First-principles data

Calculations on bismuth niobate (BiNbO4) (space group #52) with DFT (LDA) yield a lattice constant a of 5.621 Å, a lattice constant b of 11.558 Å and a lattice constant c of 4.939 Å. In the lab, it shows a = 5.683, b = 11.717, c = 4.985 Å (diffraction, on the paper's own axes).

Calculations on scheelite-type CaMoO4 (space group I41/a) with BEEF-vdW yield a lattice constant a of 5.311 Å and a lattice constant c of 11.670 Å. In experiments on CaMoO4 (I41/a), a = 5.23, c = 11.44 Å.

With r2SCAN0, we obtain for strontium tetraborate (SrB4O7) (space group #31) a lattice constant a of 10.664 Å, a lattice constant b of 4.403 Å and a lattice constant c of 4.211 Å. Experimentally, it has a = 10.711, b = 4.427, c = 4.235 Å (diffraction, on the paper's own axes).

With PBE0, we obtain for X2-yttrium orthosilicate (space group #15) a lattice constant a of 14.402 Å, a lattice constant b of 6.756 Å, a lattice constant c of 10.440 Å and a cell angle β of 122.15 degrees. In the lab, Y2SiO5 (C2/c) shows a = 14.406, b = 6.728, c = 10.421 Å (diffraction, on the paper's own axes).

Calculations on Cs2SnP2Se6 (space group #14) with r2SCAN0 yield a lattice constant a of 10.206 Å, a lattice constant b of 12.980 Å, a lattice constant c of 11.519 Å and a cell angle β of 94.63 degrees.

Calculations on BiTeI (space group P3m1) with SCAN yield a lattice constant a of 4.377 Å and a lattice constant c of 7.149 Å. When it is measured, a = 4.31, c = 6.83 Å (CdI2 type (C6)).

With r2SCANh, we obtain for Au2HfAl (space group Fm-3m) a lattice constant a of 6.565 Å. When it is measured, a = 6.55 Å (Cu2AlMn type, from two-phase alloy of this nominal composition, X-ray powder diffraction).

Calculations on Zr2InC MAX phase (space group P63/mmc) with optB88-vdW yield a lattice constant a of 3.365 Å and a lattice constant c of 15.034 Å. Experiment gives it a = 3.34, c = 14.91 Å (MAX phase).

Calculations on BaHo2ZnO5 (space group #62) with DFT-PBE yield a lattice constant a of 12.367 Å, a lattice constant b of 5.726 Å and a lattice constant c of 7.108 Å. Measurements on it find a = 7.071, b = 12.342, c = 5.712 Å (orthorhombic green phase (BaY2CuO5 type), (Pbnm setting, x-ray powder Rietveld refinement, on the paper's own axes).

Calculations on AgAlTe2 (space group I-42d) with HSEsol yield a lattice constant a of 6.305 Å and a lattice constant c of 11.998 Å. In the lab, it shows a = 6.309, c = 11.85 Å (chalcopyrite, 298 K).

With DFT (r2SCAN), we obtain for KAsSe2 (space group Cc) a lattice constant a of 7.841 Å, a lattice constant b of 10.750 Å, a lattice constant c of 12.761 Å and a cell angle β of 108.08 degrees.

With r2SCAN+rVV10, we obtain for trinickel boride (Ni3B) (space group #62) a lattice constant a of 5.128 Å, a lattice constant b of 6.542 Å and a lattice constant c of 4.326 Å. Experiment gives it a = 5.222, b = 6.617, c = 4.392 Å (293 K, diffraction, on the paper's own axes).